Simulation summary

HfNbCo2 (space group Fm-3m)
functional: r2SCAN meta-GGA
mass per unit volume: 10.61 g/cm³
cohesive energy: 5.80 eV atom⁻¹
electronic density of states at the Fermi level N(E_F): 0.827 per eV per atom

PdRh2TiTe6 (space group P-31c)
functional: r2SCAN meta-GGA
E_form: -0.5 eV atom⁻¹

Mg2ZnAs2 (space group P3m1)
functional: HSE06 hybrid DFT
calculated minimum direct band gap: 1.32 eV
mass per unit volume: 4.34 g/cm³
E_compound − E_competing phases: 6 meV per atom

LiY2CuSn2 (space group P3m1)
functional: r2SCAN meta-GGA
E_form: -0.7 eV atom⁻¹

AgBr (space group P3m1)
functional: HSE06 hybrid DFT
V/N: 28 Å^3/atom
measured: AgBr (Fm-3m): volume 24.04 Å³/atom (diffraction)

SbAsF8 (space group P2_1/m)
functional: r²SCAN+rVV10
E_form: -2.4 eV atom⁻¹

Cs2Mn5O9 (space group P-3m1), element: Mn
functional: PBEsol+U+V (U and V by linear response)
largest magnetic moment on any atom calculated with PBEsol+U+V: 3.87 μB

CsCrF4 (space group P-62m)
functional: r²SCAN+U
calculated minimum direct band gap: 3.27 eV

Dy2S3 (space group R-3)
functional: r2SCAN meta-GGA
remark: 4f moments left out
total magnetic moment per atom: 0.0 μB per atom

FeAlO(PO4) (space group C2/m)
functional: r2SCAN meta-GGA
maximum on-site magnetic moment: 3.29 μB
volume magnetization μ_0M: 0.00 T
energy advantage of parallel spin alignment over the best alternative arrangement: -24 meV per magnetic atom

spinel FeSc2S4
functional: DFT (PBE)
E_form: -1.4 eV atom⁻¹

Pt5Ga3 (space group Pbam)
functional: DFT (PBE)
E_form: -0.5 eV atom⁻¹

elpasolite Cs2NaScF6 (space group Fm-3m)
functional: r²SCAN, under hydrostatic pressure
bulk modulus under hydrostatic pressure: 41 GPa

Ca2Pd9B5 (space group P3m1)
functional: DFT (PBE)
E_form: -0.4 eV atom⁻¹

KAsO3 (space group Pbcn)
functional: r2SCAN meta-GGA
V/N: 16 Å^3/atom
measured: volume 15.79 Å³/atom (100 K, diffraction)

Fe3Co3Si2 (space group P4_2/mcm)
functional: r²SCAN+rVV10
total magnetic moment per atom: 1.4 μB per atom
measured: Fe1.5Co1.5Si (alloy, Fm-3m): saturation moment per atom 1.405 μB (1.8 K, SQUID magnetometry)